r2SCAN+rVV10 gives Cu₅BO₃Se [P1] a volume of 13.0 Å³ per atom.
r2SCAN predicts that Hf₃CdB₄ [R-3m] has a shear strain at the peak stress of 9 % and an ideal shear strength of the (001) planes along a of 5.1 GPa.
r2SCAN+rVV10 gives CuSeS₃ [P2₁] a formation energy of -0.09 eV per atom.
PBEsol predicts that the (11-20) surface of Sc2Mn3Fe [P63/mmc] has a work function of 3.66 eV.
r2SCAN+U predicts that rock-salt magnesium oxide has a volume of 9.3 Å³ per atom. As measured, it has a volume of 9.35 Å³/atom (300 K, diffraction).
r2SCAN predicts that Nb₂Mn₄Si₅ [Ibam] has a bulk modulus of 155 GPa.
r2SCAN predicts that Pt₂NiIn [P4/mmm] has a shear modulus of 79 GPa and a Young's modulus of 209 GPa.
r2SCAN gives HoIr₃B [Pm-3m] (remark: 4f moments left out) a net magnetic moment of 0.00 μB per atom.
r2SCAN predicts that CaTiSe2 [Pmmn] (remark: the magnetic order is undecided) has a largest atomic moment of 1.20 μB, a magnetisation of 0.00 T, a size of the spin polarisation at Fermi level of 0.00 % and a lead of parallel spins over the best other order of -63 meV per magnetic atom.
r2SCAN+rVV10 predicts that La2PNSe4 [P21/c] has a volume of 25.7 Å³ per atom.
r2SCAN+rVV10 gives Co₂RhSb₃ [Immm] a formation energy of -0.02 eV per atom.
r2SCAN+rVV10 gives ScAg₃GaBi₃ [R3m] a net magnetic moment of 0.00 μB per atom.
r2SCAN+rVV10 gives 1T-chromium disulfide a shear modulus of 30 GPa and a Young's modulus of 77 GPa.
r2SCAN gives CuBe₂ [P-3m1] a bulk modulus of 147 GPa.
RPBE gives YPt₇Al₄ [I4/mmm] (compare: mixture) a band gap in RPBE of 0.00 eV.
r2SCAN+rVV10 predicts that Ti₂O₃(SO₄) [P2/c] has a density of 3.66 g/cm³, an energy above competing phases of 16 meV/atom and a cohesive energy of 5.87 eV/atom.
r2SCAN predicts that SrCrSnAs₂ [R-3m] has a density of 5.29 g/cm³, an energy above competing phases of 43 meV/atom, a cohesive energy of 3.51 eV/atom and a states at Fermi level of 0.16 per eV per atom.
r2SCAN gives LiMn₂Si [Fm-3m] a bulk modulus of 70 GPa.
r2SCAN+U gives SrCoO2F [P21/m] a density of 5.19 g/cm³ and an energy above competing phases of 35 meV/atom.
r2SCAN predicts that the (100) surface plane of MnRhAl [P4/mmm] has a surface energy of 1.89 J/m².
r2SCAN+rVV10 predicts that HoCCl6 [P2/m] (remark: 4f moments left out) has a net magnetic moment of 0.00 μB per atom.
r2SCAN predicts that Li4NbO5 [C2/c] has a volume of 9.2 Å³ per atom.
r2SCAN gives RbSmGaH₇ [P2₁/c] a volume of 14.0 Å³ per atom.
r2SCAN+U predicts that CoPtO₃ [R-3] has a largest atomic moment of 2.55 μB, a magnetisation of 0.00 T and a lead of parallel spins over the best other order of -4.6 meV per magnetic atom.
r2SCAN+U gives Fe₂AlVO₆ [Pna2₁] a volume of 10.3 Å³ per atom.
r2SCAN gives Ba₂Ge₂Bi [P4/mbm] a net magnetic moment of 0.00 μB per atom.
HSEsol predicts that LiBaP [P6₃/mmc] has a calculated band gap of 1.55 eV.
r2SCAN gives perovskite CaTcO₃ a largest altermagnetic splitting of 0.20 eV, a mean altermagnetic splitting of 0.025 eV and a lead of the best altermagnetic order over the best other of 26.4 meV per magnetic atom.
r2SCAN+U gives LaCoO3 [R-3c] a volume of 11.6 Å³ per atom. Experiment gives LaCoO3 (Pm-3m) a volume of 11.15 Å³/atom (diffraction).
r2SCAN gives Cu₁₆Be₃Al₂ [Fm-3m] a volume of 11.4 Å³ per atom.
r2SCAN+rVV10 gives SiSe₃ [P2₁] a volume of 29.7 Å³ per atom.
r2SCAN predicts that the (110) surface of MoSi [P213] has a surface energy of 2.26 J/m².